formula; symmetry; system; method; result; expt.
Pb₄GeS₅; #79; -; GGA-PBEsol; formation enthalpy -0.5 eV atom⁻¹; -
SbPOCl₈; #62; -; rev-vdW-DF2; average volume per atom 26 Å³/atom; volume 26.86 Å³/atom (diffraction)
NaZnAs; P63/mmc; -; GGA-PBEsol; average volume per atom 21 Å³/atom; -
Hf₂Fe₂RhPdAl₂; #115; -; PET-OMat-S (machine-learned potential); "G_H 70.30 GPa; E_Hill 186.0 GPa; C11 274.5 GPa; C12 111.6 GPa; C13 140.0 GPa; C33 244.6 GPa"; -
Ba-La-Ag compound Ba₃LaAg₄; #123; -; PET-OMat-S (machine-learned potential); formation enthalpy -0.2 eV atom⁻¹; -
titanium niobium carbide (TiNbC); #164; P3̄m1-ordered, unlike-pair fraction 25%; GGA-PBEsol; "density of states within about 0.4 eV of the Fermi energy 0.768 states/eV per atom; E − E(P3̄m1 order, 12% unlike pairs) 23.59 meV atom⁻¹"; -
strontium titanium oxide (Sr₄Ti₄O₁₁); #38; -; v2-sregTM; "density of states within about 0.4 eV of the Fermi energy 0.285 states/eV per atom; spin polarisation in the vicinity of the Fermi level 11.69 %; largest local spin magnetic moment μ_spin 0.262 Bohr magnetons"; -
Ru3Ga; Pm-3m; -; GGA-PBEsol; lowest zone-centre optic mode frequency (negative when imaginary) 49.83 cm⁻¹; -